Computed values

CdBaAsF (space group P4/nmm), +0.75% [001] uniaxial strain by PBEsol (remark: without LO-TO splitting) => highest-frequency Γ mode without LO–TO splitting 252 cm⁻¹
BaIrGe (barium iridium germanide) (space group P4/nmm) by PET-MAD-S 1.6 (machine-learned potential) (remark: without LO-TO splitting) => highest-frequency Γ mode without LO–TO splitting 232 cm⁻¹
MgSc3O (space group Cmmm) by MACE-MPA-0 (machine-learned potential) (remark: without LO-TO splitting) => highest-frequency Γ mode without LO–TO splitting 362 cm⁻¹
lead orthogermanate (space group P2<sub>1</sub>/c) by SevenNet-0 (machine-learned potential) (remark: without LO-TO splitting) => highest-frequency Γ mode without LO–TO splitting 675 cm⁻¹
In<sub>7</sub>NAs<sub>6</sub> (space group R3m) by PET-OMat-S (machine-learned potential) (remark: without LO-TO splitting) => highest-frequency Γ mode without LO–TO splitting 473 cm⁻¹
Al<sub>4</sub>In<sub>2</sub>PSb<sub>5</sub> (space group Cm) by MACE-MPA-0 (machine-learned potential) (remark: without LO-TO splitting) => highest-frequency Γ mode without LO–TO splitting 381 cm⁻¹
Lu<sub>2</sub>AsBi (space group P4/nmm) by HSE06 (remark: without LO-TO splitting) => highest-frequency Γ mode without LO–TO splitting 220 cm⁻¹
CuBGeS4 (space group I-4) by PET-MAD-S 1.6 (machine-learned potential) (remark: without LO-TO splitting) => highest-frequency Γ mode without LO–TO splitting 630 cm⁻¹
Al3CeCo2 (space group P6/mmm) by r²SCAN (remark: doubtful; without LO-TO splitting) => highest-frequency Γ mode without LO–TO splitting 474 cm⁻¹
molybdenum phosphide (space group P6<sub>3</sub>/mmc) by LDA (remark: without LO-TO splitting) => highest-frequency Γ mode without LO–TO splitting 472 cm⁻¹ [experiment: MoP (P-6m2): highest zone-centre phonon 409 cm⁻¹ (single crystal, Raman at room temperature)]
Zn<sub>3</sub>Pb<sub>5</sub>S<sub>8</sub> (zinc lead sulfide) (space group Pm) by PET-OMAD-S (machine-learned potential) (remark: without LO-TO splitting) => highest-frequency Γ mode without LO–TO splitting 324 cm⁻¹
tetragonal barium titanate, +2.4% [110] uniaxial strain by PBEsol (remark: without LO-TO splitting) => highest-frequency Γ mode without LO–TO splitting 500 cm⁻¹ [experiment: unstrained BaTiO3 (P4mm): highest zone-centre phonon 519 cm⁻¹ (polycrystal, Raman)]
Fe-Co-Pd compound FeCo<sub>3</sub>Pd (space group Imm2) by EAM (force field) (remark: without LO-TO splitting) => highest-frequency Γ mode without LO–TO splitting 279 cm⁻¹
BaCa2Al (space group Cmcm) by HSE06 (remark: without LO-TO splitting) => highest-frequency Γ mode without LO–TO splitting 198 cm⁻¹
In5As2Sb3 (space group R-3m) by PET-OMAD-S (machine-learned potential) (remark: without LO-TO splitting) => highest-frequency Γ mode without LO–TO splitting 123 cm⁻¹
zirconium monophosphide (space group P6<sub>3</sub>/mmc) by PBEsol (remark: without LO-TO splitting) => highest-frequency Γ mode without LO–TO splitting 359 cm⁻¹
ZrSiC<sub>2</sub> (space group R3m) by r2SCAN+rVV10 (remark: without LO-TO splitting) => highest-frequency Γ mode without LO–TO splitting 865 cm⁻¹
Al3P2As (space group P3m1) by PET-MAD-S 1.6 (machine-learned potential) (remark: without LO-TO splitting) => highest-frequency Γ mode without LO–TO splitting 439 cm⁻¹
Ti-Co-Pt-Zn compound TiCoPtZn (space group F-43m) by PET-OMat-S (machine-learned potential) (remark: not the ground state; without LO-TO splitting) => highest-frequency Γ mode without LO–TO splitting 228 cm⁻¹
C<sub>24</sub>H<sub>15</sub>F<sub>6</sub>O<sub>8</sub>PSe<sub>8</sub> (space group P-1) by rVV10 (remark: without LO-TO splitting) => highest-frequency Γ mode without LO–TO splitting 3451 cm⁻¹
TiZrCoSi<sub>2</sub> (titanium zirconium cobalt silicide) (space group C2/m) by PET-OMat-S (machine-learned potential) (remark: without LO-TO splitting) => highest-frequency Γ mode without LO–TO splitting 443 cm⁻¹
Ba<sub>2</sub>PbTiO<sub>6</sub> (barium lead titanium oxide) (space group Fm-3m), (001) biaxial strain, ε = +1% by PBEsol (remark: without LO-TO splitting) => highest-frequency Γ mode without LO–TO splitting 718 cm⁻¹
Sr<sub>2</sub>Pd<sub>4</sub>ZnGe<sub>3</sub> (strontium palladium zinc germanide) (space group P-4m2) by PBEsol (remark: without LO-TO splitting) => highest-frequency Γ mode without LO–TO splitting 209 cm⁻¹
Mg-Sc-Ag-Zn compound MgSc<sub>4</sub>Ag<sub>2</sub>Zn (space group R-3m) by PBEsol (remark: without LO-TO splitting) => highest-frequency Γ mode without LO–TO splitting 275 cm⁻¹